| crystal | space group | system | functional | energy of formation [eV per atom] | expt. |
|---|---|---|---|---|---|
| MnClF2 | P4/mmm | - | r2SCAN+rVV10 | -2.32 | - |
| BeCl2 (beryllium dichloride) | I-43m | - | r2SCAN0 | -1.66 | BeCl2 (phase not stated): formation enthalpy -498.1 kJ/mol (298 K) |
| Pt2Al3 | P63/mmc | - | r2SCAN | -0.91 | Pt2Al3 (P-3m1): formation enthalpy -475 kJ/mol (quoted from the de Boer and Pretorius compilations) |
| CuZr6N3 | R-3m | no spin | rev-vdW-DF2 | -1.18 | - |